DFT results

We ran rev-vdW-DF2 on 2H-WSe2 in P63/mmc, hexagonal and found that its electron band mass is 0.48 mₑ. We ran LMBJ on In8N2AsP3Sb2 in C2 and found that its electron band mass is 0.05 mₑ. We ran LDA on VF3 in Pm-3m, cubic (↑↑ spin arrangement) and found that its magnetization M is 0.5 μ_B/atom. We ran r2SCAN on Rh2CoPb in I4/mmm (remark: doubtful: it relaxed to a cell whose proportions differ from the given one's by over 8%) and found that its electronic density of states near the Fermi level (within about 0.2 eV) is 0.362 states/eV per atom, its average Fermi velocity is 5.993 10⁵ m/s, its spin polarization around the Fermi energy is -9.82 %, its Voigt–Reuss–Hill shear modulus is 44.51 GPa, its Young's modulus E in the Hill approximation is 123.1 GPa and its elastic modulus C11 is 223.6 GPa. We ran r2SCAN on Ti4MgCaO10 in Amm2, orthorhombic (uniaxial strain ε = -1% along [001]) (remark: doubtful) and found that its electron band mass is 1.34 mₑ. We ran SevenNet-l3i5 (machine-learned potential) on Ti4K2O9 in C2/m, monoclinic (uniaxial strain ε = -1.2% along [010]) and found that its E_strained − E_unstrained is 0.965 meV atom⁻¹ and its uniaxial stress (+ tensile, − compressive) is -1.860 GPa. We ran PBEsol on Al2AgTe4 in P-42m, tetragonal and found that its calculated energy band gap is 0.0 eV. When SnCa2O4 in Pbam, orthorhombic (+1.5% (001) biaxial strain) is calculated with PET-MAD-S 1.6 (machine-learned potential), the atomic volume is 13 A^3/atom. Measurements on unstrained SnCa2O4 (Pbam) find a volume of 13.02 Å³/atom (diffraction). When V2Hf3C3N2 in I4/mmm, tetragonal is calculated with r2SCAN, the atomic volume is 11 A^3/atom. When GaSc2Sb in Cmcm, orthorhombic (uniaxial strain ε = -1.2% along [001]) is calculated with PBEsol, the atomic volume is 22 A^3/atom. We ran SevenNet-0 (machine-learned potential) on HgCd4O5 in C2/m, monoclinic (+3.6% (001) biaxial strain) and found that its E_strained − E_unstrained is 12.07 meV atom⁻¹ and its ⟨σ_∥⟩ (tension positive) is 3.112 GPa. We ran PBEsol on Ag3HfRh8 in P3m1 and found that its elastic modulus C33 is 327.0 GPa, its elastic modulus C44 is 36.34 GPa, its ν_VRH is 0.370, its longitudinal wave speed c_L in a polycrystal is 4.942 km/s, its isotropic aggregate V_S is 2.244 km/s and its Debye temperature Θ_D from the average sound velocity is 303.0 K. When HgCd3Se4 in Pm, monoclinic is calculated with r2SCAN, the minimum first-shell coordination distance d_min of Se is 2.657 Å and the longest Se bond length in the first coordination shell is 2.684 Å. When ZnRu4V3 in R-3m, rhombohedral is calculated with PET-OMat-S (machine-learned potential), the bulk modulus B is 225 GPa. We ran r2SCAN on AlNi6Se2 in I4mm, tetragonal (lattice fixed to that of Ni6AlTe2) and found that its electronic density of states near the Fermi level (within about 0.2 eV) is 0.677 states/eV per atom. When Ru2BaSbP in I4mm, tetragonal (lattice fixed to that of BaRu2AsP) is calculated with HSE06, the calculated energy band gap is 0.0 eV. We ran HSE06 on Rh2TaMg in Fm-3m, cubic and found that its E_f is -0.7 eV/atom. When Sb3Ga3P2As4 in P3m1 is calculated with PBEsol, the E_f is 0.1 eV/atom. When CdPb4S4Se in R3m, rhombohedral is calculated with HSE06, the crystallographic density D_x is 7.411 g/cm3, the average nearest-neighbor distance is 2.920 Å, the lattice parameter a is 4.175 Å, the c-axis lattice parameter is 51.15 Å and the ⟨d_NN⟩ (Cd site, 6-fold coordination) is 2.835 Å. When Al4Ru6SiGe in C2/m, monoclinic (uniaxial strain ε = +1% along [100]) is calculated with TPSS, the spectral reflectance at 589 nm is 31.62 %, the refractive index n (λ = 589 nm) is 2.825, the imaginary part of the refractive index at 589 nm is 1.376, the refractive index n (λ = 193 nm) is 2.851 and the imaginary part of the refractive index at 193 nm is 1.659. We ran SCAN+rVV10 on Cd2PbSeTe2 in P3m1, trigonal (remark: doubtful: it includes the strain energy of another functional's geometry) and found that its E_f is -0.4 eV/atom. When ZnAl2Se4 in R-3m (+3% biaxial strain in the (0001) plane, other dimensions held) is calculated with rev-vdW-DF2, the directional harmonic mean hole mass ⟨1/m_h*⟩⁻¹ is 0.749 mₑ, the E_strained − E_unstrained is 15.47 meV atom⁻¹ and the ⟨σ_∥⟩ (tension positive) is 3.347 GPa. When 1T-PdSe2 (uniaxial strain ε = +1.2% along [0001]) is calculated with LDA, the electronic density of states near the Fermi level (within about 0.2 eV) is 0.406 states/eV per atom, the average Fermi velocity is 5.782 10⁵ m/s, the E_strained − E_unstrained is 0.532 meV atom⁻¹ and the uniaxial stress (+ tensile, − compressive) is 0.765 GPa. When Al2Rh3Pt3 in Pmmm, orthorhombic is calculated with PET-OMat-S (machine-learned potential), the bulk modulus B is 215 GPa.